Simulation summary

## Nb3Pd2 (I4/mmm, No. 139), -1.5% biaxial strain in the (001) plane
DFT (PBEsol) results
lowest optical phonon at the zone centre (negative if imaginary): 84.74 cm⁻¹

## orthorhombic SSn (Pnma, No. 62), -0.75% uniaxial strain along [010]
SCAN+rVV10 results
calculated smallest direct gap: 1.251 eV
measured: unstrained SSn (orthorhombic puckered-layer (Pmcn), Pnma): smallest direct gap 1.28 eV (300 K, polarized reflection/transmission)

## BeTe2Zn (Pmn2_1, No. 31)
DFT (PBEsol) results
static permittivity: 10.1

## Al4CuRh3 (Pmmm, No. 47)
TM results
energy of formation: -0.84 eV/atom

## As2BrClSr4 (P2/m, No. 10), +2% biaxial strain in the (100) plane, other dimensions held
HSE06 hybrid DFT results
calculated band gap: 2.03 eV

## ZrZnIn2 (P4/mmm)
OFR2 results
density of states within about 0.2 eV of the Fermi level: 0.252 states/eV per atom
mean Fermi velocity: 8.512 10⁵ m/s

## As3Ga2In2Sb (R3m, No. 160)
DFT-LDA results
volume: 26.3 Å³/atom

## IrNaTe2 (P-3m1, No. 164)
HISS results
elastic Debye temperature: 226.8 K

## AsBr2Cl4K2Na (I4/mmm, No. 139)
PET-MAD-S 1.6 (machine-learned potential) results
lowest optical phonon at the zone centre (negative if imaginary): -60.36 cm⁻¹

## P2V (C2/m, No. 12)
r²SCAN+SOC results
density of states within about 0.2 eV of the Fermi level: 0.132 states/eV per atom

## PtIn2 (Fm-3m)
DFT (PBEsol) results
density of states within about 0.2 eV of the Fermi level: 0.378 states/eV per atom
mean Fermi velocity: 11.42 10⁵ m/s

## Hf4N2AsSb (P-6m2)
SevenNet-l3i5 (machine-learned potential) results
remark: doubtful: it relaxed to a cell whose proportions differ from the given one's by over 8%
energy of formation: -1.23 eV/atom

## EuAg2Si2 (I4/mmm)
r2SCAN meta-GGA results
density of states within about 0.2 eV of the Fermi level: 0.931 states/eV per atom
spin polarisation near the Fermi level: 71.24 %
largest spin moment on one atom: 6.781 μB

## NiSiTi (F-43m, No. 216)
DFT-LDA results
mean electron mass: 0.85 m_e

## Cd2Pb2SeTe3 (P3m1, No. 156)
r2SCAN meta-GGA results
density: 5.856 g/cm³
mean distance to the nearest neighbour: 2.896 Å
lattice constant a: 4.640 Å
lattice constant c: 16.74 Å
mean distance from the Pb site to its 4 nearest neighbours: 3.060 Å

## VNIBr3 (P-1)
rVV10 results
remark: doubtful
hole mass (harmonic mean over directions): 1.537 m_e

## SnPbScI7 (Cm)
DFT (PBEsol) results
energy of formation: -1.04 eV/atom

## Al2Co3Cu (P4mm, No. 99)
OFR2 results
volume: 11.3 Å³/atom

## Au3Ba (R-3m, No. 166)
DFT (PBEsol) results
phonon-limited resistivity at 300 K: 21.5 μΩ cm

## Cd6S3SeTe2 (C2/m)
DFT (PBEsol) results
volume: 22.5 Å³/atom

## Na2Cu2ZrSe4 (C2/m), on the lattice of Na2Cu2ZrS4
DFT (PBEsol) results
lowest optical phonon at the zone centre (negative if imaginary): 69.17 cm⁻¹

## CsCuNa4O2Se (P4/mmm, No. 123)
HSE12 results
bulk modulus: 33 GPa

## Mg4ZnO5 (I4/m), +0.5% biaxial strain in the (100) plane
DFT (PBEsol) results
lowest optical phonon at the zone centre (negative if imaginary): 189.6 cm⁻¹
mean lattice thermal conductivity at 300 K: 16.46 W/(m K)
lattice thermal conductivity across the c axis at 300 K: 16.33 W/(m K)
lattice thermal conductivity along the c axis at 300 K: 16.72 W/(m K)
mean lattice thermal conductivity at 300 K with a single isotope of each element: 16.93 W/(m K)

## H6IrNaSn (P3m1, No. 156)
PET-MAD-S 1.6 (machine-learned potential) results
volume: 12.0 Å³/atom

## Fe4Si3Ti (P4/mmm, No. 123)
r2SCAN meta-GGA results
volume: 10.7 Å³/atom

## AgCl4In (I-4, No. 82)
HSE06 hybrid DFT results
remark: doubtful: it relaxed to a cell whose proportions differ from the given one's by over 8%
volume: 35.8 Å³/atom

## Pb2PtS2Se (C2/c, No. 15)
vdW-DF-cx results
volume: 23.3 Å³/atom

## AgAl7 (P-1)
PET-OMAD-S (machine-learned potential) results
shear modulus (Hill average): 30.92 GPa
Young's modulus (Hill average): 82.24 GPa
Poisson's ratio (Hill average): 0.330
longitudinal speed of sound in a polycrystal: 5.682 km/s
transverse speed of sound in a polycrystal: 2.863 km/s
elastic Debye temperature: 376.7 K

## Mo2WZr (Fm-3m, No. 225)
HSE06 hybrid DFT results
density of states within about 0.2 eV of the Fermi level: 0.714 states/eV per atom
mean Fermi velocity: 6.646 10⁵ m/s

## Bi4KRb3Sr4 (I4mm, No. 107), +3.6% biaxial strain in the (001) plane, other dimensions held
DFT (PBEsol) results
remark: without LO-TO splitting
top optical phonon: 134 cm-1

## Sc3S (Cmcm)
PET-OMAD-S (machine-learned potential) results
energy of formation: -1.01 eV/atom

## La3OZr (Pm-3m, No. 221)
r2SCAN meta-GGA results
density of states within about 0.2 eV of the Fermi level: 0.945 states/eV per atom
Drude plasma energy (mean over directions): 3.800 eV
resistivity times mean free path, ρλ (mean over directions): 14.44 10⁻¹⁶ Ω m²